formula & symmetry & system & expt. & method & volume [Å³/atom] \\
\hline
ordered Ga0.5Al0.5P & P3m1 & - & - & GFN1-xTB (tight binding) & 22 \\
cubic AlP & - & - & - & GGA-PBEsol & 20 \\
rhombohedral AlF3 & - & +1.5% isotropic strain within the (0001) plane & unstrained AlF3 (R-3c): volume = 10.92 Å³/atom (diffraction) & GGA-PBEsol & 11 \\
Ga2Se3 & C2/m & - & Ga2Se3 (Cc): volume = 24.56 Å³/atom (diffraction) & GGA-PBEsol & 23 \\
osbornite (TiN) & - & - & volume = 9.51 Å³/atom (diffraction) & GGA-PBE & 10 \\
ordered ZnSe0.5Te0.5 & P-4m2 & under an applied pressure of 2 GPa & - & PET-MAD-S 1.6 (machine-learned potential) & 25 \\
fluorite-type PtIn2 & - & - & volume = 21.48 Å³/atom (diffraction) & PET-OMAD-S (machine-learned potential) & 22 \\
TiAl3 & P4/mmm & - & - & GGA-PBE & 17 \\
AlB2-type TaB2 & - & - & volume = 8.90 Å³/atom (diffraction) & PET-OMat-S (machine-learned potential) & 9 \\
ScCuS2 & P3m1 & [0001] axis strained uniaxially by +1.6% & unstrained ScCuS2 (P3m1): volume = 18.40 Å³/atom (diffraction) & rev-vdW-DF2 & 18 \\
rutile-type PdF2 & P42/mnm & - & volume = 13.64 Å³/atom (diffraction) & GGA-PBEsol & 13 \\
LaIrSi3 & I4mm & -2% biaxial strain in the (001) plane & unstrained LaIrSi3 (I4mm): volume = 17.99 Å³/atom (diffraction) & PW91 & 18 \\
AlB2N3 & I-4m2 & -0.5% isotropic strain within the (100) plane & - & LDA & 7 \\
gamma-CuBr & - & - & volume = 23.03 Å³/atom (diffraction) & PET-OMat-S (machine-learned potential) & 23 \\
L12 TiRh3 & - & - & volume = 13.96 Å³/atom (diffraction) & SCAN & 14 \\
FeSi-type PtAl & - & under an applied pressure of 7.5 GPa & - & PET-OMAD-S (machine-learned potential) & 14 \\